formula; symmetry; case; measured; method; remark; calculated electronic band gap [eV]
COSe; R3m; cell parameters taken from COS; -; rev-vdW-DF2; -; 3.5
double perovskite Ca₃WO₆; -; [100]–[010] shear strain: +2.25%; unstrained Ca3WO6 (P21/c): band gap 3.6 eV (powder, diffuse reflectance); rev-vdW-DF2; -; 3.2
ZnN₆; P2₁/c; +1.5% biaxial strain parallel to (100), zero out-of-plane strain; -; HSE06+D3(BJ); -; 4.9
SrPtO₃; Cmcm; -; -; MVS; -; 1.7
Cu₃Zn; I4/mmm; -; -; HSE06; -; 0.0
Ag2LaPtGa; I4mm; on the lattice of Mg2LaPtGa; -; HSE06; -; 0.0
SrNiC; P42/mmc; -; -; HSE06; -; 0.0
PbClI; P1̄; -; -; rVV10; doubtful: it relaxed to a cell whose proportions differ from the given one's by over 8%; 2.4